{"compound": "Hf2TiC3", "space_group": "No. 164", "method": "r2SCAN", "net spin moment [μB per atom]": 0.00}
{"compound": "Li2Ta4O11", "space_group": "No. 167", "method": "r2SCAN+rVV10", "D_calc [g cm⁻³]": 7.48, "ΔE vs. competing phases [meV atom⁻¹]": 38, "cohesive energy Ec [eV per atom]": 7.01}
{"compound": "orthorhombic WP", "method": "PBEsol", "D_calc [g cm⁻³]": 12.50, "ΔE vs. competing phases [meV atom⁻¹]": 27, "density of states at the Fermi energy [per eV per atom]": 0.40, "measured": "density = 12.06 g/cm³ (MnP type, direct density measurement)"}
{"compound": "AgCrF6", "space_group": "No. 2", "method": "r2SCAN", "rigidity modulus [GPa]": 16, "elastic modulus (E) [GPa]": 42}
{"compound": "ordered MgSnAs0.5P1.5", "space_group": "No. 5", "system": "(310) face", "method": "r2SCAN+rVV10", "remark": "may be polar", "γ_surf [J m⁻²]": 0.96}
{"compound": "Mg3HgTe4", "space_group": "I-42m", "system": "(101) surface", "method": "r2SCAN", "γ_surf [J m⁻²]": 0.42}
{"compound": "Zr6C2N", "space_group": "No. 136", "method": "r2SCAN", "rigidity modulus [GPa]": 94, "elastic modulus (E) [GPa]": 238}
{"compound": "Mn2CrSbO6", "space_group": "No. 146", "system": "temperature: 300", "method": "Boltzmann equation in the hybrid HSE06", "remark": "without scattering by spins", "orientationally averaged κph at room temperature from the BTE with HSE06 force constants [W/mK]": 8.85, "smallest eigenvalue of the HSE06 κl tensor at room temperature [W/mK]": 6.42, "ratio of largest to smallest principal lattice thermal conductivity at room temperature from the phonon Boltzmann equation at the HSE06 level": 1.57}
{"compound": "HfBeSi", "space_group": "No. 194", "method": "r2SCAN", "net spin moment [μB per atom]": 0.00}
{"compound": "NaCu(SO4)F", "space_group": "No. 15", "method": "r2SCAN+U+rVV10", "D_calc [g cm⁻³]": 3.69, "ΔE vs. competing phases [meV atom⁻¹]": -16}
{"compound": "Ba2La2MgTi3O12", "space_group": "No. 1", "method": "r2SCAN", "formation energy per atom [eV per atom]": -3.47}
{"compound": "MgHgTe2", "space_group": "I-42d", "system": "temperature: 900, bands: hse06, carriers: electrons, doping: 19", "method": "derived from AMSET without the carriers' screening of phonons (r2SCAN's bands fitted to HSE06's, with spin-orbit coupling), and from the phonons' Boltzmann equation (r2SCAN)", "dimensionless figure of merit at 900 K, optimised over electron concentration, with the phonon thermal conductivity scaled from 300 K": 0.801}
{"compound": "Y2AlGe3", "space_group": "No. 62", "system": "(201) face", "method": "r2SCAN", "work function [eV]": 4.14}
{"compound": "Mg2Ni3Zn", "space_group": "No. 194", "system": "(10-11) face, spin-unpolarized", "method": "r2SCAN", "γ_surf [J m⁻²]": 1.64}
{"compound": "TaCoP", "space_group": "No. 62", "method": "G0W0@PBEsol", "excited-electron lifetime at 2 eV from one-shot GW on top of PBEsol [fs]": 6.1, "electron λ_inel (2 eV, G₀W₀ on PBEsol) [nm]": 1.5, "electron λ_inel (5 eV, G₀W₀ on PBEsol) [nm]": 0.7, "τh at 2 eV (G₀W₀, PBEsol starting point) [fs]": 4.1, "hole inelastic mean free path at 2 eV (G0W0 on top of PBEsol) [nm]": 0.6}
{"compound": "Ca3Al2As4", "space_group": "No. 15", "method": "r2SCAN", "e-ph coupling parameter for 0.05 doped holes per atom using the r²SCAN functional": 0.246, "r2SCAN ωln for hole doping of 0.05 per atom [meV]": 15.1, "anisotropic Tc at a doping of 0.05 holes per atom (r2SCAN) [K]": 0.0, "SC transition temperature (r2SCAN, hole-doped, 0.05 h⁺/atom) [K]": 0.0}
{"compound": "chalcopyrite LiGaSe2", "method": "TASK", "calculated TASK band gap indirectness (E_dir − Eg) [eV]": 0.00}
{"compound": "FeCo4Ni8", "space_group": "No. 12", "method": "r2SCAN", "net spin moment [μB per atom]": 1.22}
{"compound": "ZnNiMnO4", "space_group": "No. 74", "system": "temperature: 300", "method": "Boltzmann equation in PET-OMat, on a structure that the potential relaxed and DFT didn't", "mean LTC at room temperature (phonon Boltzmann equation, machine-learned force field) [W/mK]": 17.82, "largest principal value of the lattice thermal conductivity tensor at room temperature (machine learning interatomic potential, phonon BTE) [W/mK]": 20.68, "smallest principal value of the MLIP-based BTE lattice thermal conductivity tensor at room temperature [W/mK]": 14.88, "anisotropy factor κ_lat(max)/κ_lat(min) at room temperature from the BTE with MLIP force constants": 1.39, "Tr(κL)/3 of the isotope-pure crystal at room temperature from the phonon Boltzmann equation with an ML interatomic potential [W/mK]": 18.22, "average phonon broadening relative to mode frequency at room temperature from the BTE with a machine-learning force field [%]": 1.08}
{"compound": "CoBe3", "space_group": "No. 139", "method": "r2SCAN", "D_calc [g cm⁻³]": 4.29, "ΔE vs. competing phases [meV atom⁻¹]": -42, "cohesive energy Ec [eV per atom]": 4.25, "density of states at the Fermi energy [per eV per atom]": 0.10}
{"compound": "Ca2Sb2O7", "space_group": "Imma", "system": "(013) surface", "method": "r2SCAN", "remark": "may be polar", "γ_surf [J m⁻²]": 1.73}
{"compound": "Zr4AsTe5", "space_group": "No. 156", "method": "r2SCAN+rVV10", "D_calc [g cm⁻³]": 6.56, "ΔE vs. competing phases [meV atom⁻¹]": 45, "cohesive energy Ec [eV per atom]": 5.04, "density of states at the Fermi energy [per eV per atom]": 0.40}
{"compound": "ZnAl2O4 spinel", "space_group": "Fd-3m", "method": "r2SCAN", "remark": "without LO-TO splitting", "highest optical phonon frequency at Γ [cm-1]": 781, "measured": "highest zone-centre phonon = 758 cm⁻¹ (single crystal, Raman)"}
{"compound": "Zn4BeS5", "space_group": "I-4m2", "method": "HSE06", "calculated energy gap [eV]": 3.76}